Calculated properties

When L10 CoPt is calculated with r²SCAN, the DOS within ~0.2 eV of EF is 0.759 states/eV per atom, the average vF is 4.577 10⁵ m/s, the near-EF spin polarization is -64.96 % and the maximum site-projected spin moment is 2.208 μB. When it is measured, the ordered moment is 1.7 μB (for Co, on a powder).